r²SCAN gives B8 aluminium arsenide (biaxial ε_∥ = -1.2%, (0001) plane) a volume of 17.8 Å³ per atom. Experimentally, unstrained AlAs (F-43m) has a volume of 22.67 Å³/atom (diffraction).
r²SCAN predicts that W2IrCu (space group I4/mmm) has a volume of 14.4 Å³ per atom.
vdW-DF-cx gives CoSi (space group P21/c) a volume of 10.7 Å³ per atom.
LDA predicts that Ge3Se4O2 (space group P1) (biaxial ε_∥ = -1.2%, (010) plane) has a volume of 21.6 Å³ per atom.
PBEsol predicts that Sn7S2Se2Te3 (space group C2/m) has a volume of 27.5 Å³ per atom.
HSEsol gives In2Ga3P2As3 (space group Imm2) a volume of 23.3 Å³ per atom.
optB86b-vdW gives BaLa2ZrO6 (space group R3) a volume of 16.8 Å³ per atom.
PET-OMat-S (machine-learned potential) gives PdNi2Ga (space group P4/mmm) (biaxial ε_∥ = -0.8%, (110) plane) a volume of 12.6 Å³ per atom.
optB86b-vdW gives WMn2 (space group Fd-3m) a volume of 12.2 Å³ per atom.
optB88-vdW predicts that Rb2RuClBr5 (space group I4mm) has a volume of 30.0 Å³ per atom.
HSE06 gives Au2ZnGeSe4 (space group I-42m) a volume of 24.7 Å³ per atom.
r²SCAN gives CsBe4P3 (space group P4/mmm) (+1% [100] uniaxial strain) a volume of 17.2 Å³ per atom.
PBEsol gives Hf2MoIn (space group P4/mmm) a volume of 19.4 Å³ per atom.
r²SCAN+SOC gives CdTl4P4S (space group R3m) a volume of 27.0 Å³ per atom.
r²SCAN+rVV10 predicts that Sn2PtS3Se3 (space group Cm) (biaxial ε_∥ = -1%, (001) plane) has a volume of 23.0 Å³ per atom.
PET-OMat-S (machine-learned potential) predicts that CdSc2SeTe3 (space group P1) has a volume of 36.3 Å³ per atom.
PET-MAD-S 1.6 (machine-learned potential) gives Cu2InBSe4 (space group I-4) a volume of 20.6 Å³ per atom.
PET-MAD-S 1.6 (machine-learned potential) predicts that Cu3Ag (space group I4/mmm) has a volume of 13.0 Å³ per atom.
HSE06+D3(BJ) predicts that Ga5Al3TeSe7 (space group P3m1) (biaxial ε_∥ = -1.5%, (0001) plane) has a volume of 23.8 Å³ per atom.
PBEsol predicts that ordered Sn0.125Ge0.75Si0.125 (space group I-4) (biaxial ε_∥ = +1%, (001) plane) has a volume of 24.0 Å³ per atom.
r²SCAN predicts that InAlNSb (space group R3m) has a volume of 19.9 Å³ per atom.
MACE-MPA-0+D3(BJ) (machine-learned potential) predicts that Lu2BiSbO6 (space group R3) has a volume of 15.5 Å³ per atom.
HSE03 predicts that Mg3La2Ag (space group Pmm2) has a volume of 27.4 Å³ per atom.
PET-MAD-S 1.6 (machine-learned potential) predicts that AlRh6Si4 (space group P-6m2) has a volume of 13.8 Å³ per atom.